Within r²SCAN+rVV10 with independent particles and r²SCAN+rVV10's gap, ordered Cd₀.₅Zn₀.₅Se (P3m1) is found to have an IPA optical dielectric constant of 6.78 and a polarization-dependent absorption edge shift of 0.22 eV.
Within r²SCAN with independent particles and r²SCAN's gap, ZnGeAsP (I212121) is found to have an IPA optical dielectric constant of 12.16 and a polarization-dependent absorption edge shift of 0.09 eV.
Al₄CaSrSe₈ (P422) was studied in r²SCAN with independent particles and G0W0's gap, where its IPA optical dielectric constant equals 4.81, its V-number equals 23.9, its polarization-dependent absorption edge shift equals 0.05 eV and its optical absorption coefficient α at 230 nm equals 17.30 per μm.
SrP (P6̄2m) was studied in r²SCAN+rVV10 with independent particles and r²SCAN+rVV10's gap, where its IPA optical dielectric constant equals 7.41 and its polarization-dependent absorption edge shift equals 0.19 eV.
Experiment gives SnSe2 (P-3m1) an electronic permittivity of 10.7 (in the basal plane). Within r²SCAN+rVV10 with independent particles and r²SCAN+rVV10's gap, CdI2-type SnSe₂ is found to have an IPA optical dielectric constant of 10.22 and a polarization-dependent absorption edge shift of 0.04 eV.
Within r²SCAN+rVV10 with independent particles and HSE06's gap, γ-PdCl₂ (gap: HSE06, wavelength: 589, thickness: 500) is found to have an IPA optical dielectric constant of 5.39.
Sc₆PtCl₁₀ (P1̄) was studied in r²SCAN+rVV10 with independent particles and HSE06's gap, where its IPA optical dielectric constant equals 7.09, its polarization-dependent absorption edge shift equals 0.16 eV, its maximum theoretical power conversion efficiency (PCE) of a solar absorber layer 30 nm thick equals 19.8 % and its optical absorption coefficient α at 589 nm equals 16.72 per μm.
CsSn2Br5 (I4/mcm) was studied in r²SCAN+rVV10 with independent particles and HSE06's gap, where its IPA optical dielectric constant equals 4.74, its V-number equals 11.8, its polarization-dependent absorption edge shift equals 0.78 eV, its maximum theoretical power conversion efficiency (PCE) of a solar absorber layer 500 nm thick equals 2.1 % and its optical absorption coefficient α at 589 nm equals 0.00 per μm.